Computed values

Compound & Space group & System & Method & Remark & Result & experiment \\
\hline
cubic K2AgGaF6 & Fm-3m & - & PET-OMat-S+D3(BJ) (machine-learned potential) & - & longitudinal sound speed in the polycrystalline material 4.231 km s⁻¹; transverse sound velocity v_t of the polycrystalline aggregate 1.853 km s⁻¹; elastic Debye temperature θ_D 247.8 K & - \\
rhombohedral LiAg7O4 & R-3m & - & MACE-MPA-0 (machine-learned potential) & - & elastic stiffness constant C44 5.13 GPa; Poisson's ratio (Hill) 0.462; longitudinal sound speed in the polycrystalline material 3.200 km s⁻¹; transverse sound velocity v_t of the polycrystalline aggregate 0.855 km s⁻¹; elastic Debye temperature θ_D 110.8 K & - \\
Al2AsSb & R3m & -2% biaxial strain in the (11-20) plane & GGA-PBE & - & ε_zz (z normal to the (11-20) plane) 1.304 % & - \\
matlockite-type SrFBr & P4/nmm & -2% uniaxial strain along [110] & r²SCAN & doubtful & hole effective mass (harmonic mean over directions) 1.537 m_e & - \\
trigonal ScYN2 & P3m1 & at 3 GPa & LAK & - & theoretical bandgap energy 1.84 eV & - \\
rhombohedral InGa4N3As2 & R3m & - & PET-OMAD-S (machine-learned potential) & - & G_H 39.01 GPa; Young's modulus (Voigt–Reuss–Hill average) 103.7 GPa; elastic stiffness constant C11 148.2 GPa; elastic stiffness constant C12 83.25 GPa; elastic stiffness constant C13 59.98 GPa; elastic stiffness constant C33 212.8 GPa & - \\
orthorhombic Ca5Ga2As6 & Pbam & biaxial ε_∥ = +2.4%, (100) plane & r²SCAN & - & strain energy 10.48 meV atom⁻¹; average of the two in-plane principal stresses (tension taken as positive) 2.883 GPa & - \\
monoclinic Ga2Al2SnO8 & C2/m & - & revPBE & - & conduction-band effective mass 0.31 m_e & - \\
Pb2SnTiO6 & R3m & -1.6% uniaxial strain along [0001] & GGA-PBE & - & theoretical bandgap energy 2.49 eV & - \\
orthorhombic NbW2Mo3 & Cmm2 & biaxial ε_∥ = +3%, (010) plane & r²SCAN & - & V/N 16.6 Å³/atom & - \\
Cr3InN & Pm-3m & - & DFT-LDA & - & theoretical bandgap energy 0.00 eV & - \\
trigonal ordered SnS0.75SeTe0.25 & P3m1 & - & r²SCAN & doubtful: it includes the strain energy of another functional's geometry & ΔH_f -0.11 eV per atom & - \\
cubic W3Ni & Pm-3m & - & GGA-PBEsol & - & V/N 14.4 Å³/atom & - \\
hexagonal HfMoN2 & P-6m2 & at 9 GPa & GGA-PBEsol & - & V/N 10.4 Å³/atom & - \\
tetragonal KLaHf2Se6 & P4/mmm & - & GGA-PBE & - & a 5.214 Å; lattice parameter c 10.38 Å; crystallographic density D_x 5.939 g/cm3; nearest-neighbor distance averaged over all atoms 2.802 Å; shortest La–X distance (X in the first shell) 3.425 Å; maximum distance from La to its first-shell neighbors 3.687 Å & - \\
TiWRu2 & P4/mmm & - & AM05 & - & DOS within ~0.2 eV of E_F 0.712 states/eV per atom; mean Fermi velocity ⟨v_F⟩ 4.520 10⁵ m/s & - \\
rhombohedral ordered CdS0.5Se0.5 & R3m & biaxial ε_∥ = +1.5%, (0001) plane & PBE+D3 & - & V/N 27.7 Å³/atom & - \\
monoclinic ordered NbAs0.25P0.75 & Cm & - & PET-MAD-S 1.6 (machine-learned potential) & - & bulk modulus K 166 GPa & - \\
orthorhombic ordered Mg0.5Zn0.5SnO3 & Pmc2_1 & - & SevenNet-l3i5+D3(BJ) (machine-learned potential) & - & lowest Γ-point phonon frequency excluding acoustic modes (imaginary reported as negative) -96.33 cm^-1 & - \\
PbGe2 & P-3m1 & on the lattice of SnGe2 & LAK & - & DOS within ~0.2 eV of E_F 0.106 states/eV per atom & - \\
orthorhombic Ba2ScNbO6 & Pmm2 & biaxial ε_∥ = +1.2%, (010) plane & r²SCAN & - & theoretical bandgap energy 1.71 eV & - \\
cubic perovskite barium zirconate & - & biaxial ε_∥ = -1.5%, (001) plane & DFT-LDA & - & lowest Γ-point phonon frequency excluding acoustic modes (imaginary reported as negative) 90.41 cm^-1; average electronic part of the relative permittivity 4.932 & unstrained BaZrO3 (Pm-3m): electronic permittivity 4 \\
In2Hf2O7 & C2/m & at 5 GPa & PBE0@PBE & - & theoretical lowest direct band-gap energy E_dir 4.904 eV & - \\
tetragonal CaMnSi & P4/nmm & - & revPBE & - & DOS within ~0.2 eV of E_F 0.684 states/eV per atom; spin polarization P close to the Fermi level -34.03 %; maximum site-projected spin moment 2.480 μB & ordered moment 3.27 μB (powder, for Mn, neutron diffraction) \\